formula & symmetry & case & method & remark & result & expt. \\
\hline
Cu2Zn2Ga & P3m1, No. 156 & spin-orbit: if heavy & phonons alone in r²SCAN, at 300 K & - & phonon-limited electrical resistivity at 300 K 6.03 μΩ-cm; electron MFP at 300 K (r²SCAN, incl. SOC correction if any) 18.5 nm & - \\
Zr3BSe2 & P63/mmc, No. 194 & spin-orbit: if heavy & phonons alone in r²SCAN, at 300 K & - & phonon-limited electrical resistivity at 300 K 25.24 μΩ-cm; electron MFP at 300 K (r²SCAN, incl. SOC correction if any) 9.4 nm & - \\
L21 Mn2TiSi & - & - & phonons alone in PBEsol, with the spins held in order, at 300 K & - & phonon-limited electrical resistivity at 300 K 22.51 μΩ-cm & - \\
Ti4SiC3 MAX phase & - & spin-orbit: if heavy & phonons alone in r²SCAN, at 300 K & - & phonon-limited electrical resistivity at 300 K 26.00 μΩ-cm; electron MFP at 300 K (r²SCAN, incl. SOC correction if any) 7.6 nm & Ti4SiC3 (P63/mmc): resistivity 35.1 μΩ cm (in the basal plane, 293 K, thick-film limit of a Fuchs-Sondheimer fit) \\
ZrNbSe2 & P-6m2 & spin-orbit: if heavy & phonons alone in r²SCAN, at 300 K & - & phonon-limited electrical resistivity at 300 K 35.65 μΩ-cm; electron MFP at 300 K (r²SCAN, incl. SOC correction if any) 4.7 nm & - \\
Ti2GaB2 & P-6m2, No. 187 & spin-orbit: if heavy & phonons alone in r²SCAN, at 300 K & - & phonon-limited electrical resistivity at 300 K 17.91 μΩ-cm; electron MFP at 300 K (r²SCAN, incl. SOC correction if any) 9.5 nm & - \\
Zr3TiBe2B6 & P6/mmm, No. 191 & spin-orbit: if heavy & phonons alone in r²SCAN, at 300 K & - & phonon-limited electrical resistivity at 300 K 13.23 μΩ-cm; electron MFP at 300 K (r²SCAN, incl. SOC correction if any) 11.8 nm & - \\
Fe2MnGa & P4/mmm, No. 123 & - & phonons alone in PBEsol, with the spins held in order, at 300 K & relaxed again to a c axis 6% shorter than its try's & phonon-limited electrical resistivity at 300 K 20.94 μΩ-cm; phonon-limited electron MFP at 300 K 6.1 nm & - \\